First-principles data

Na2SrO2 (P-3m1) / r2SCAN+rVV10 / calculated density: 3.70 g/cc / energy relative to the most stable decomposition products: 17 meV/atom / cohesive energy per atom: 4.01 eV/atom
Zr5Ga3 (#193) / r2SCAN / Wulff shape elongation: 1 / flatness of the Wulff construction: 1.14 / fraction of the Wulff shape covered by the predominant {hkl} family: 36 % / average surface energy γ_avg of the Wulff particle: 1.81 J m⁻² / nanoparticle formation energy (size 5 nm): -0.299 eV/atom / Wadell sphericity of the Wulff polyhedron: 0.98
NaTl-type LiGa / r2SCAN+rVV10 / calculated density: 4.38 g/cc / cohesive energy per atom: 2.69 eV/atom / Fermi-level density of states: 0.082 per eV per atom
HfZr3C2 (P-3m1), dilute N solute / r2SCAN / enthalpy of solution of N substituting for C: -4.23 eV / ΔH_sol(N on C site) at saturation: 0.13 eV / misfit volume of substitutional nitrogen on the carbon sublattice: -2.7 Å3
half-Heusler ZrNiSn (#216) / r2SCAN+rVV10 / mean atomic volume: 19 Å3/atom; vs experimental value: volume 19.04 Å³/atom (diffraction)
GaZr6N4 (#63) / r2SCAN / B_0: 194 GPa
Mg2(PO4)Cl (#33) / r2SCAN+rVV10 / calculated density: 2.88 g/cc / energy relative to the most stable decomposition products: 2 meV/atom / cohesive energy per atom: 5.26 eV/atom
Ca2Ag3Zn (#8), V(Ca)^{0} defect / r2SCAN / total magnetic moment change ΔM upon vacancy formation: 0.00 Bohr magnetons
(201)-oriented HfBeBi surface (#129) / r2SCAN+rVV10 / E_surf: 0.1 J m⁻²
CuAu-type CuInSe2 / r2SCAN / mean atomic volume: 25 Å3/atom; vs experimental value: CuInSe2 (I-42d): volume 24.29 Å³/atom (diffraction)
K3Pt4In4 (#217) / r2SCAN / modulus of rigidity (G): 24 GPa / Young's modulus: 64 GPa
MgHf (#129) / r2SCAN / calculated band gap: 0.0 eV
Nb3PN (#63) / r2SCAN / modulus of rigidity (G): 118 GPa / Young's modulus: 306 GPa
(110)-oriented SrMg3SiN4 surface (#88) / r2SCAN / IP: 2.6 eV
La3Ni3Zn (Cmcm) / r2SCAN / net magnetization: 0.0 μB/atom
Sc2Au (#62) / r2SCAN / calculated density: 7.47 g/cc / energy relative to the most stable decomposition products: -91 meV/atom / cohesive energy per atom: 4.54 eV/atom / Fermi-level density of states: 0.57 per eV per atom
orthorhombic NaTaO3 (#62) / derived from HSE06, and from the study of self-trapping (r2SCAN, with the carrier's self-interaction removed), with any spin-orbit correction / calculated conduction band minimum relative to the small hole polaron level, with any spin-orbit correction to E_g: 2.32 eV
Ti6InBi (#200) / r2SCAN / largest local moment: 0.81 Bohr magnetons / μ_0M_s: 0.54 T / magnitude of the spin polarisation of the Fermi-level density of states: 7 % / FM stabilisation energy against the most favourable competing order: 14 meV per magnetic atom
(22-1)-oriented Zr8O3N2 surface (#12) / r2SCAN / E_vac − E_F: 3.5 eV
LiNbWO6 (#113) / HSE06 / calculated band gap: 4.0 eV
NiAs-type VP (P63/mmc) / r2SCAN / enthalpy of formation: -0.9 eV/atom; vs experimental value: formation enthalpy -255.2 kJ/mol (298 K, relative to red phosphorus)
K2Ag2GeS4 (Fddd) / r2SCAN+rVV10 / calculated density: 3.78 g/cc / energy relative to the most stable decomposition products: -12 meV/atom / cohesive energy per atom: 3.52 eV/atom
Ta11PtSi24 (C2) / r2SCAN / mean atomic volume: 14 Å3/atom
TlScTiO4 (#129) / r2SCAN+rVV10 / mean atomic volume: 14 Å3/atom
Hf2Ti3N4 (#164) / revTPSS / calculated density: 8.99 g/cc / Fermi-level density of states: 0.42 per eV per atom
Al2SeO6 (#136) / r2SCAN / calculated band gap: 2.1 eV
Ca2BiVO6 (Cmc21), (010) surface / r2SCAN / E_surf: 0.6 J m⁻²
BaZr(BO3)2 (#148) / r2SCAN / clamped-ion permittivity ε_∞ computed with the r2SCAN functional: 3.27
Nb2In (#139) / r2SCAN / modulus of rigidity (G): 72 GPa / Young's modulus: 184 GPa
(113)-oriented TaPt6Al surface (#123) / r2SCAN / E_vac − E_F: 5.1 eV
glaserite-type Rb3NaRu2O8 / r2SCAN / largest local moment: 0.78 Bohr magnetons / μ_0M_s: 0.00 T / FM stabilisation energy against the most favourable competing order: -5 meV per magnetic atom
VBO4 (I-4) / HSE06 / enthalpy of formation: -2.4 eV/atom